Calculated properties

* AlGaCaSe2S2 in P2_1, monoclinic, -1.6% equibiaxial strain in (010): DFT (LDA) calculated smallest direct gap 1.044 eV
* Zn2Pb2MgSe5 in I-4m2, tetragonal: HISS calculated smallest direct gap 1.793 eV
* In2CuAgSe4 in I-4, tetragonal, pressure: 4 GPa: PBEsol+U (remark: doubtful: the gap is so narrow that the bands may be crossed or inverted) calculated smallest direct gap 0.027 eV; vs observed: In2CuAgSe4 (alloy, I-42d): band gap 1.09 eV (film, 300 K, optical transmission)
* YHBrI in P6_3mc, hexagonal, uniaxial strain ε = -2% along [0001]: RS-DDH calculated smallest direct gap 4.755 eV
* Rb2AuBr in R-3m: revM11 calculated smallest direct gap 7.490 eV
* Pb3HgSe3Te in R3m, rhombohedral, pressure: 8 GPa: DFT-HSE06 (remark: doubtful) calculated smallest direct gap 0.387 eV
* ordered Hg0.5Zn0.5Se in Cm, monoclinic, pressure: 4 GPa: WC (remark: doubtful: the gap is so narrow that the bands may be crossed or inverted) calculated smallest direct gap 0.022 eV
* TaAgTlKSe4 in I222, orthorhombic, constrained to the KTlInTaSe4 lattice: DFT-r2SCAN calculated smallest direct gap 1.571 eV
* AuRb2H5 in I4mm, tetragonal, (001) biaxial strain, ε_∥ = +3.6%, ε_⊥ = 0: GW (G₀W₀@r²SCAN) calculated smallest direct gap 3.842 eV
* Zr3S2Se4 in R3, rhombohedral, uniaxial strain ε = -2% along [0001]: GFN1-xTB (tight binding) (remark: doubtful: it relaxed to a cell whose proportions differ from the given one's by over 8%) calculated smallest direct gap 0.093 eV
* Al3Cu3SiSe8 in P-4, tetragonal: WC calculated smallest direct gap 1.267 eV
* Mg2CaSb2 in P-3m1, trigonal: DFT-PBEsol calculated smallest direct gap 1.355 eV
* TlAsF6 in R-3, -1.5% biaxial strain in the (11-20) plane: DFT-r2SCAN calculated smallest direct gap 5.464 eV
* Be5MgS2Te4 in P3m1, trigonal, uniaxial strain ε = -1.5% along [0001]: TPSSh calculated smallest direct gap 1.828 eV, energy relative to the unstrained cell 2.020 meV/atom, uniaxial stress, positive in tension -1.972 GPa
* Hf3Ge3N8 in R-3m, rhombohedral, +1.5% equibiaxial strain in (11-20): PBE0 calculated smallest direct gap 3.302 eV
* SnK2TeO6 in R3, rhombohedral: DFT-HSE06 calculated smallest direct gap 4.510 eV
* HfSiO4 in P4/nbm, tetragonal: SCAN calculated smallest direct gap 4.375 eV
* Al3Ga4NP6 in R3m, rhombohedral: r²SCAN0 calculated smallest direct gap 2.121 eV
* orthorhombic AgCNS in Pnnm, orthorhombic, -1% equibiaxial strain in (001): M05-2X calculated smallest direct gap 6.064 eV
* ordered AgCl0.75Br0.25 in I-42m, tetragonal: DFT-HSE06 calculated smallest direct gap 2.631 eV
* BeBa3N2O in P4/mmm, tetragonal: DFT-HSE06 calculated smallest direct gap 1.508 eV
* GaIn2Y2N5 in R-3m, rhombohedral: LDA (VWN) calculated smallest direct gap 1.331 eV
* MgZnO2 in C2/m, at 2.5 GPa: DFT-PBEsol calculated smallest direct gap 2.411 eV; vs observed: MgZnO2 (alloy, P63mc): band gap 4.5 eV (film)
* TiP2O6F2 in P-3m1, trigonal: rVV10 calculated smallest direct gap 2.281 eV
* MgSbO2F in P2_1/m, monoclinic, [001] axis strained by +2%, remaining dimensions unchanged: r²SCANh calculated smallest direct gap 4.841 eV
* ordered GaSe0.75S1.25 in P1, triclinic, -2.4% equibiaxial strain in (001): DFT-PBEsol calculated smallest direct gap 1.063 eV
* ordered Mg0.5Cd0.5S in R3m, rhombohedral: DFT-PBEsol calculated smallest direct gap 1.806 eV
* MgZn3S4 in P-4m2: GW (G₀W₀@r²SCAN) calculated smallest direct gap 3.933 eV; vs observed: Zn0.75Mg0.25S (alloy, P63mc): band gap 3.95 eV (film, 300 K, optical transmission)
* Si3GeSn2 in P3m1: DFT-HSE06 calculated smallest direct gap 0.412 eV, shear modulus (Hill average) 47.26 GPa, Young's modulus (Hill average) 115.6 GPa, elastic constant C11 137.3 GPa, elastic constant C12 37.16 GPa, elastic constant C13 31.41 GPa
* CdSbP in I212121: DFT-r2SCAN calculated smallest direct gap 1.255 eV
* ordered In0.6Al0.4P in Imm2, orthorhombic: DFT-r2SCAN calculated smallest direct gap 1.938 eV; vs observed: In0.6Al0.4P (alloy, P63mc): band gap 2.23 eV (nanostructure, 300 K, photoluminescence)
* PdTeO3 in P21/m: DFT-HSE06 calculated smallest direct gap 2.461 eV